| compound | symmetry | system | theory | remark | volume per atom [Å^3/atom] | observed |
|---|---|---|---|---|---|---|
| Sr₂MnReO₆ (strontium manganese rhenium oxide) | Fm3̄m | - | DFT-PBEsol | doubtful | 11.8 | - |
| Zn3SeTe2 | I-4m2 | I-4m2 order | Stillinger-Weber (force field) | - | 26.5 | - |
| InGaAsBi | Pmm2 | - | DFT-PBEsol | - | 29.8 | - |
| TaNbCo4 | F-43m | +1% uniaxial strain along [001] | PET-OMat-S (machine-learned potential) | - | 12.7 | - |
| ordered In₀.₅Ga₀.₅As | R3m | -4.5% isotropic strain within the (0001) plane | DFT-PBE | - | 24.9 | - |
| α-quartz SiO2 | P3121 | - | non-SCC DFTB (tight binding) | - | 12.3 | volume 12.58 Å³/atom (diffraction) |
| CsCl-type SmCd | Pm-3m | - | DFT-PBEsol | - | 27.7 | volume 26.81 Å³/atom (diffraction) |
| B5Al3N8 | P3m1 | - | MACE-MPA-0 (machine-learned potential) | - | 7.7 | - |
| LuYAl₂O₆ (lutetium yttrium aluminum oxide) | R32 | -2% isotropic strain within the (0001) plane | PET-MAD-S 1.6+D3(BJ) (machine-learned potential) | - | 9.6 | - |
| Ta-W-Mo compound TaW₂Mo | P2/m | -1% strain applied along the [010] axis | EAM (force field) | - | 16.2 | - |
| α-stannous oxide | P4/nmm | - | rev-vdW-DF2 | - | 17.9 | volume 17.48 Å³/atom (diffraction) |
| GaAl2AsSb2 | P3m1 | -0.75% biaxial strain in the (0001) plane | SevenNet-0 (machine-learned potential) | - | 27.5 | - |